Simulation summary

crystal, space group, functional, remark, c33 [GPa], c44 [GPa], c66 [GPa], measured
B1 BaO, -, r2SCAN+D3, -, 138, 34.1, 34.1, C44 = 34.4 GPa (rocksalt)
rocksalt HfN, "Fm-3m, No. 225", r2SCAN+rVV10, -, 630, 126, 126, C44 = 150 GPa (rock salt)
zircon-type HoVO4, -, MS2, -, 316, 46.2, 19.6, "C33 = 310.5 GPa, C44 = 48.5 GPa, C66 = 16.1 GPa"
spinel MnV2O4, -, r2SCAN+D3, D3 may have made this false, 219, 64.9, 64.9, -
LiGaO2, Pna21, PBE, -, 151, 48.8, 50.8, -
hexagonal Nb4AlC3, "P6_3/mmc, No. 194", HSEsol, -, 385, 186, 174, -
orthorhombic CsPbBr3, Pnma, r2SCAN+D4, -, 20.1, 6.1, 7.2, -
B20 CoSi, P213, revTPSS, -, 430, 134, 134, "C44 = 118.5 GPa (single crystal, 6.5 K, sound velocities)"
B2 TiNi, "Pm-3m, No. 221", revPBE, -, 172, 47.6, 47.6, C44 = 40 GPa (B2)
ZrB12, Fm-3m, vdW-DF3-opt2, -, 440, 254, 254, C44 = 265 GPa (low-temperature measurement)
titanite-type CaSi2O5, "C2/c, No. 15", revTPSS, -, 357, 22.1, 90.5, -
crednerite CuMnO2, -, LAK, -, 369, 32.4, 45.7, -
cubic perovskite TlMnCl3, "Pm-3m, No. 221", revPBE, -, 45.0, 14.5, 14.5, -
wurtzite ZnO, P63mc, rev-vdW-DF2, -, 210, 36.0, 39.5, "C33 = 210.9 GPa (single crystal), C44 = 42.5 GPa (hexagonal (6mm), single crystal), C66 = 44 GPa (hexagonal, single crystal)"
orthorhombic TiOCl, "Pmmn, No. 59", rVV10, -, 36.9, 18.3, 43.1, -
AlB2-type ZrB2, "P6/mmm, No. 191", rVV10, -, 415, 245, 246, "C33 = 436.1 GPa (single crystal, 300 K), C44 = 248 GPa (hexagonal), C66 = 255.4 GPa (single crystal, 300 K, rectangular parallelepiped resonance)"
orthorhombic Bi2ZnB2O7, "Pba2, No. 32", r2SCAN+rVV10, -, 186, 60.8, 48.5, -
perovskite YTiO3, "Pnma, No. 62", SCAN, -, 293, 78.3, 100, -
spinel ZnCr2S4, "Fd-3m, No. 227", MS2, -, 145, 53.5, 53.5, -
Cd2SiO4, Fddd, revPBE, -, 231, 22.5, 31.1, -
AlB2-type TiB2, P6/mmm, BLYP, -, 414, 222, 268, "C33 = 458.1 GPa (single crystal, 300 K), C44 = 262.6 GPa (single crystal, 300 K), C66 = 302.7 GPa (resonant ultrasound spectroscopy)"
Ni3Sn4, C2/m, PBE, -, 162, 60.2, 45.1, -
orthorhombic PbFeO(BO3), "Pnma, No. 62", revPBE, -, 77.9, 48.4, 32.2, -
orthorhombic NaNO2, "Imm2, No. 44", PBEsol, -, 63.9, 12.5, 10.1, -
brucite (Mg(OH)2), -, revTPSS, -, 53.2, 26.2, 56.7, "C33 = 46.3 GPa (brucite, trigonal, single crystal, 300 K, Brillouin scattering), C44 = 21.7 GPa (brucite, trigonal, single crystal, 300 K, Brillouin scattering)"
monticellite (CaMgSiO4), -, r2SCAN+D3, -, 238, 66.0, 52.6, -
hcp Dy, -, vdW-DF-cx, -, 90.5, 24.6, 26.3, "C33 = 78.6 GPa (single crystal), C44 = 24.3 GPa (hcp, single crystal, 298 K), C66 = 26.4 GPa (hexagonal, single crystal, 4.2 K)"
orthorhombic CuSe3Br, "Pmna, No. 53", rVV10, -, 57.7, 13.8, 8.3, -
413 MAX phase AlTi4N3, -, rev-vdW-DF2, -, 374, 163, 156, -
chalcopyrite ZnGeP2, -, AM05, -, 128, 66.6, 66.5, -
chalcopyrite AgGaS2, I-42d, PBE, -, 73.8, 26.8, 32.5, "C33 = 75.1 GPa (chalcopyrite), C44 = 24.1 GPa (chalcopyrite, Brillouin scattering), C66 = 31.4 GPa (average of published measurements)"
ZnGa2O4 spinel, -, revPBE+D3, -, 238, 107, 107, -